Computed values

We ran DFT (r2SCAN) on the La-Ir-Ag compound La6Ir3Ag (space group P2_1/m, no. 11) and found that its per-atom electron population of the occupied Ag(4d) states is 9.8 and its occupied Ag 4d band center relative to the Fermi level is -5.14 eV.
When the lanthanum tungsten oxide La2W3O12 (space group C2/c, no. 15) is calculated with DFT (r2SCAN), the shear modulus μ is 30.1 GPa, the elastic modulus (E) is 77.9 GPa, the Poisson's ratio is 0.29, the mass per unit volume is 6.56 g cm⁻³, the bulk modulus is 62.4 GPa and the universal anisotropy index A^U is 0.54. Experimentally, it has a density of 6570 kg/m³ and a bulk modulus of 63.4 GPa (powder, diamond-anvil-cell XRD to 6 GPa).
When the strontium tin selenide SrSnSe2 (space group Pmc2_1, no. 26) is calculated with r2SCAN+rVV10, the mean net atomic charge of Sr from Bader analysis is 1.51 e, the mean net atomic charge of Sn from Bader analysis is 0.77 e and the mean net atomic charge of Se from Bader analysis is -1.14 e.
We ran DFT (r2SCAN) on Sc3Au4Ge2Si2 (space group Immm, no. 71) and found that its mean net atomic charge of Sc from Bader analysis is 1.60 e, its mean net atomic charge of Au from Bader analysis is -0.96 e, its mean net atomic charge of Ge from Bader analysis is -0.81 e and its mean net atomic charge of Si from Bader analysis is 0.32 e.
When the La-Mg-Ni compound LaMg3Ni8 (space group R3m, no. 160) is calculated with DFT (r2SCAN), the ω_p is 2.57 eV, the root-mean-square Fermi velocity is 2.11 ×10⁵ m/s, the ρλ is 18.7 ×10⁻¹⁶ Ω m², the lowest plasma frequency ω_p is 1.75 eV, the maximum Drude plasma frequency is 2.89 eV and the product of bulk resistivity and mean free path (ρ_0λ) along the optimal axis is 15.6 ×10⁻¹⁶ Ω m².
When the calcium indium fluoride CaInF5 (space group C2/c, no. 15) is calculated with DFT (r2SCAN), the n-type DOS effective mass is 0.65 mₑ, the N_c at 300 K is 1.3e+19 cm^-3, the CB1–CB2 separation is 2.24 eV, the effective mass (holes) is 7.4 mₑ, the valence-band density-of-states effective mass is 7.5 mₑ and the effective density of states for holes at T = 300 K is 5.2e+20 cm^-3.
When YbMgAu (space group Pnma) is calculated with DFT (r2SCAN), the formation energy from the elements is -0.73 eV per atom.
We ran DFT (r2SCAN) on the 193Ir Mössbauer spectrum of Ir-Pd-Zn-Ga compound IrPdZnGa (space group P4mm, no. 99) and found that its isomer shift (IS) at the Ir site relative to Ir metal is -1.19 mm/s.
When the strontium tin arsenide Sr3Sn2As4 (space group C2/c, no. 15) is calculated with r2SCAN+rVV10, the calculated smallest same-k valence-to-conduction gap with SOC is 0.79 eV.
We ran DFT (r2SCAN) on the Dy-Ag-Pb compound DyAgPb (space group P6_3mc, no. 186) and found that its orbital-resolved DOS at E_F for Dy 5d (eV⁻¹ per Dy atom) is 0.24, its orbital-resolved DOS at E_F for Ag 4d (eV⁻¹ per Ag atom) is 0.022, its orbital-resolved DOS at E_F for Pb 6s (eV⁻¹ per Pb atom) is 0.004 and its orbital-resolved DOS at E_F for Pb 6p (eV⁻¹ per Pb atom) is 0.077.
When the Y-Ni-Cu-Ga compound Y2NiCu3Ga4 (space group P-4m2, no. 115) is calculated with DFT (r2SCAN), the R at λ = 450 nm is 47 %, the R at λ = 550 nm is 50 %, the R at λ = 633 nm is 64 % and the R at λ = 650 nm is 67 %.
When MgHg3S4 (space group P-43m) is calculated with hybrid DFT (HSE06), the calculated energy gap is 1.37 eV.
When the copper zinc germanide Cu15Zn4Ge (space group P4/mmm, no. 123) is calculated with DFT (r2SCAN), the ρλ figure of merit along the worst transport axis is 9.65 ×10⁻¹⁶ Ω m².
We ran DFT (r2SCAN) on La2O2S (space group P6_3/mmc, no. 194) and found that its effective mass of electrons in the (001) plane is 0.95 mₑ and its electron effective mass along the c axis is 1.3 mₑ.
We ran r2SCAN+rVV10 on RbBiSeS (space group R3m, no. 160) and found that its CBM effective mass is 0.24 mₑ.
When the lanthanum tin phosphide La4SnP2 (space group I-42d, no. 122) is calculated with r2SCAN+rVV10, the per-atom electron population of the occupied La(5d) states is 2.1, the per-atom electron population of the occupied La(4f) states is 0.2, the occupied La 4f band center relative to the Fermi level is -1.72 eV, the per-atom electron population of the occupied Sn(5s) states is 1.3, the occupied Sn 5s band center relative to the Fermi level is -7.08 eV and the per-atom electron population of the occupied Sn(5p) states is 2.9.
We ran r2SCAN shifted to the HSE06 gap on the copper neptunium selenide CuNpSe2 (space group P2_1/c, no. 14) and found that its index of refraction at 589 nm along a principal axis tilted 5° from a is 3.47, its n (E ∥ b, λ = 589 nm) is 3.74 and its n (λ = 589 nm, E nearly ⊥ ab) is 3.91.
When Cs2RbSb2Br9 (space group P-3m1) is calculated with r2SCAN+rVV10, the CBM effective mass is 0.42 mₑ.
When the La-Ni-Rh-Pt compound La3Ni2RhPt6 (space group R-3m, no. 166) is calculated with DFT (r2SCAN), the per-atom electron population of the occupied Rh(4d) states is 8.3, the occupied Rh 4d band center relative to the Fermi level is -2.28 eV, the per-atom electron population of the occupied Pt(5d) states is 8.9 and the occupied Pt 5d band center relative to the Fermi level is -3.65 eV.
When BaLuSi4N7 (space group P63mc) is calculated with DFT (r2SCAN), the mean net atomic charge of Ba from Bader analysis is 1.48 e, the mean net atomic charge of Lu from Bader analysis is 2.13 e, the mean net atomic charge of Si from Bader analysis is 3.14 e and the mean net atomic charge of N from Bader analysis is -2.31 e.
We ran r2SCAN+rVV10 on C15H9ClN4O (space group P-1) and found that its energy separation between the two highest valence bands is 0.07 eV.
We ran r2SCAN+rVV10 on SrPa2Se6 (space group P-31m) and found that its formation energy from the elements is -1.67 eV per atom.
When Zr2TiNiPd3As4 (space group Pm, no. 6) is calculated with DFT (r2SCAN), the modulus of the nickel nuclear quadrupole coupling e²Qq/h is 7.22 MHz and the Ni NQR frequency ν_NQR (highest line) is 4.00 MHz.
When the yttrium silver selenide Y5AgSe8 (space group F-43m, no. 216) is calculated with r2SCAN + SOC, the spin-orbit split-off energy is 0.23 eV, the spin-orbit-induced spin splitting in the valence band is 0.00 meV and the spin-splitting energy ΔE (CB) is 0.00 meV.